DFT results

Calculations on monoclinic HfZrTi2S8 (P2/m, monoclinic) with PBE+D3(BJ) yield a bulk elastic modulus of 41 GPa.
Calculations on the trigonal Ga2InN3 (10-10) surface (P-3m1, trigonal) (slab thickness = 10.7 Å) with PET-MAD-S 1.6 (machine-learned potential) yield a surface formation energy of 1.60 J m⁻².
Calculations on triclinic ScInGeSiO7 (P1, triclinic) with MACE-MPA-0 (machine-learned potential) yield a VRH shear modulus G of 54.56 GPa, an E_Hill of 144.7 GPa, a maximum zone-centre phonon frequency ω_max of the modelled cell of 1004 cm-1, a mixing energy relative to Sc2GeSiO7 and In2GeSiO7 in the Cm structure of 9.719 meV/atom, a ν_VRH of 0.326 and a longitudinal sound velocity v_l (polycrystalline) of 6.905 km s⁻¹.
Calculations on the chalcopyrite silver gallium diselenide (110) surface (I-42d, tetragonal) (slab thickness = 4.3 Å) with PET-MAD-S 1.6+D3(BJ) (machine-learned potential) yield a surface formation energy of 0.44 J m⁻².
Calculations on cubic potassium metal (Im-3m, cubic) with DFT (PBEsol) (remark: doubtful) yield a volume per atom of 70.7 Å^3/atom. In the lab, K (Im-3m) shows a volume of 72.23 Å³/atom (78 K, diffraction).
Calculations on vanadium incorporated on the Ge sublattice in orthorhombic GeSnO4 (Cmmm, orthorhombic) (1 out of 4) with vdW-DF-cx+U yield a total magnetization of the cell of 1 μB and a highest spin moment of any atom of 1.043 μB.
Calculations on Fe substituting for Cu in θ-CuGa2 (P4/mmm) (1 in 8) with vdW-DF-C09 yield a mean density of states in a window of roughly ±0.4 eV centred on E_F of 0.303 states/eV per atom.
With DFT (r2SCAN), we obtain for Au substituting for Ir in IrCo3Si4 (R3) (1 in 4) an energy of substitution of 3.02 eV.